Computed values

Ni3AuSn6 (R-3m) by MACE-MPA-0 (machine-learned potential) => VRH shear modulus G 32.03 GPa, E<sub>Hill</sub> 84.98 GPa, elastic stiffness c11 120.9 GPa, elastic stiffness c12 60.33 GPa, elastic stiffness c13 61.46 GPa, elastic stiffness c33 126.2 GPa
ZnPbTe<sub>2</sub> (P3m1) by HSE06+D3 => theoretical bandgap energy 0.7 eV
orthorhombic caesium lead bromide (Pnma) by DFT-PBEsol => orientationally averaged effective hole mass (harmonic average) 1.439 m_e [measured: hole mass = 0.24 m_e (single crystal, angle-resolved photoelectron spectroscopy)]
In<sub>4</sub>S<sub>2</sub>SeTe<sub>3</sub> (Imm2) by DFT-HSE06 => DOS within ~0.4 eV of E<sub>F</sub> 0.259 states/eV per atom
CuSc<sub>5</sub>S<sub>8</sub> (F-43m), neutral sulfur monovacancy (VS) (next to 4 Sc), 28-atom cell, from the pure elements by DFT-HSE06 (remark: doubtful: it includes the strain energy of another functional's geometry) => formation energy E<sub>f</sub> 4.6 eV
Cu<sub>6</sub>PdPt<sub>5</sub> (P2/m), cobalt on the platinum site (CoPt) (next to 8 Cu and 4 Pt), 1 in 10 by DFT-PBEsol => DOS within ~0.4 eV of E<sub>F</sub> 0.996 states/eV per atom, spin polarisation in the vicinity of the Fermi level -18.92 %, total spin moment m<sub>s</sub> of the cell 2.882 μ_B, maximum local spin moment 1.932 μ_B
Sn<sub>3</sub>Cu<sub>2</sub>Au (P-3m1) by DFT-HSE06 => theoretical bandgap energy 0.0 eV
Al<sub>2</sub>Cu<sub>3</sub>Ag<sub>2</sub> (R3m), neutral aluminum monovacancy (VAl) (next to 6 Al and 6 Cu), 28-atom cell by DFT-r2SCAN => largest displacement of a host atom 0.060 Å
Pt<sub>4</sub>MgCa<sub>2</sub>Si<sub>3</sub> (P-4m2), neutral silicon-on-platinum antisite defect (SiPt) (site 2 of 3), 30-atom cell, from the pure elements by MS-B86bl => formation energy E<sub>f</sub> 1.7 eV
Nb3Mn8Ir (P3m1), neutral Mn vacancy (site 2 of 4), 36-atom cell by r²SCAN+rVV10 (remark: doubtful) => DOS within ~0.4 eV of E<sub>F</sub> 0.931 states/eV per atom, spin polarisation in the vicinity of the Fermi level 13.87 %, total spin moment m<sub>s</sub> of the cell 27.36 μ_B, maximum local spin moment 2.795 μ_B
Ti2MnIr2CoAl2 (P-4m2), neutral Co-on-Mn antisite, 32-atom cell, from the pure elements by DFT-PBEsol => formation energy E<sub>f</sub> -0.4 eV
Mo<sub>2</sub>Na<sub>8</sub>N<sub>4</sub>S<sub>3</sub>O (P1) by DFT-PBEsol (remark: doubtful) => average electron effective mass 2.85 m_e